First-principles data

LDA run on ZnS (P63/mmc) finished: volume per atom = 15.5 Å^3/atom; vs measured: ZnS (8-layer polytype, P63mc): volume = 19.71 Å³/atom (diffraction)
HSE06 run on AlHf5 (#189), lattice parameters set to Ti5Al values finished: calculated bandgap energy = 0.00 eV